First-principles data

Formula	Symmetry	System	Functional	Remark	Electron affinity [eV]	expt.
GaS	-	two-dimensional structure	DFT (PBE)	-	3.9	-
WSSe	-	two-dimensional structure	DFT (r2SCAN)	doubtful	3.5	-
zinc-blende ZnS(110) surface	F-43m	d_slab = 9.5 Å	HSE06+D3(BJ)	-	3.1	electron affinity 3.8 eV ((110) face, photoemission ionisation energy minus band gap)
GeO2	-	(001) film, about 7 Å thick	DFT (PBEsol)	-	6.6	-
cubic Li2S(110) surface	-	d_slab = 6.0 Å	DFT (r2SCAN)	-	1.9	-
Ag2Se(100) surface	Cmcm	d_slab = 9.0 Å	DFT-LDA	-	4.9	-
Sb2SSeTe	R3m	two-dimensional structure, 1-layer	HSE06@PBE	doubtful	4.2	-
B1 RbCl(001) surface	-	d_slab = 13.1 Å	PBE+D3	-	1.2	RbCl (Fm-3m): electron affinity 0.5 eV (film, photoelectric yield with synchrotron radiation)
SiO2(010) surface	Pna2_1	d_slab = 10.7 Å	DFT (PBE)	-	4.3	SiO2 (phase not stated): electron affinity 0.9 eV
beta-Si3N4(0001) surface	P6_3/m	d_slab = 5.8 Å	PBE0@PBE	-	3.0	Si3N4 (amorphous): electron affinity 2.1 eV
CrCl3	P3_212	two-dimensional structure, 2-layer	DFT-LDA	-	5.0	-
rutile SnO2	P42/mnm	(100) surface, 12.1 Å film	HSE06@PBE	-	6.5	SnO2 (P42/mnm): electron affinity 4.8 eV